vacancy-ordered double perovskite Cs2TeBr6 (space group Fm-3m)
functional: revTPSS
lattice parameter along the a axis: 11.179 Å
measured: a = 10.873 Å (diffraction)

antifluorite Rb2S
functional: PBE0
calculated direct gap E_g^dir: 3.98 eV

cubic EuTiO3
functional: AM05
lattice parameter along the a axis: 3.881 Å
measured: a = 3.905 Å (cubic perovskite)

AlBr3 (space group #14)
functional: B3LYP
remark: it relaxed far from the starting structure
enthalpy of formation: -1.38 eV/atom
measured: formation enthalpy -527 kJ/mol (298 K)

antifluorite K2O
functional: DFT (r2SCAN)
enthalpy of formation: -1.16 eV/atom
measured: formation enthalpy -361.5 kJ/mol (298 K)

alpha-GdC2
functional: MACE-MPA-0 (a learned potential that was trained on PBE), at its own relaxed structure and not DFT's
enthalpy of formation: -0.18 eV/atom
measured: formation enthalpy -25 kcal/mol, or -0.361 eV/atom (298 K)

BaH2 (space group Pnma)
functional: DFT (PBE)
calculated direct gap E_g^dir: 3.39 eV

hcp Zn (space group P63/mmc)
functional: rVV10
lattice parameter along the a axis: 2.631 Å
c-axis length: 5.319 Å
measured: a = 2.665, c = 4.947 Å (293 K)

MgO
functional: AM05
lattice parameter along the a axis: 4.223 Å
measured: a = 4.22 Å (rock salt, powder XRD)

RhSi (space group P21/c), on the r2SCAN structure
functional: RPA
cohesion energy: 5.81 eV/atom

LiFePO4 (space group #62)
functional: B3LYP
remark: of the electrons alone, at long wavelengths
optical refractive index: 1.71
linear birefringence: 0.0211
measured: refractive index 1.702 (triphylite, at 589 nm, greatest principal value), size of the birefringence 0.008 (triphylite)

orthorhombic GeSe
functional: vdW-DF3-opt2
cell volume per atom: 23.3 Å3/atom
measured: volume 22.57 Å³/atom (diffraction)

BaDy2CuO5 (space group Pnma)
functional: r2SCAN0
remark: 4f levels left out
calculated direct gap E_g^dir: 5.26 eV

tetradymite-type Sb2Te2Se (space group #166)
functional: HSEsol
cell volume per atom: 30.0 Å3/atom
measured: volume 30.32 Å³/atom (302 K, diffraction)

CdCl2-type NiI2 (space group #166)
functional: revPBE
remark: it relaxed far from the starting structure
enthalpy of formation: -0.12 eV/atom
measured: formation enthalpy -90 kJ/mol (trigonal, 298 K)

NiWO4 (space group P2/c)
functional: optB88-vdW
remark: in its own antiferromagnetic order
magnetic moment per atom: 0.00 μ_B/atom

InNbO4 (space group #13)
functional: DFT (PBEsol)
enthalpy of formation: -2.30 eV/atom

cubic Cs2AgInCl6
functional: rVV10
lattice parameter along the a axis: 10.540 Å
measured: a = 10.481 Å (cubic double perovskite (elpasolite), powder XRD)

chalcopyrite CuInTe2
functional: DFT (PBEsol)
cell volume per atom: 29.6 Å3/atom
measured: volume 29.33 Å³/atom (diffraction)

Li2ZnGe (space group #216)
functional: DFT (PBE)
lattice parameter along the a axis: 6.167 Å
measured: a = 6.123 Å (cubic, single crystal, 298 K, single-crystal X-ray diffraction)

CsGeB3O7 (space group #33)
functional: DFT (r2SCAN)
cell volume per atom: 13.8 Å3/atom
measured: volume 13.69 Å³/atom (293 K, diffraction)

WOCl4 (space group #79)
functional: DFT (LDA)
remark: without LO-TO splitting
highest optical phonon frequency at Γ: 757 cm-1

perovskite MgNi3C
functional: hybrid DFT (HSE06)
Ni spin moment: 0.25 μ_B

Ta4AlC3 MAX phase
functional: r2SCAN-L
lattice parameter along the a axis: 3.095 Å
c-axis length: 24.684 Å
measured: a = 3.08, c = 23.7 Å (MAX phase)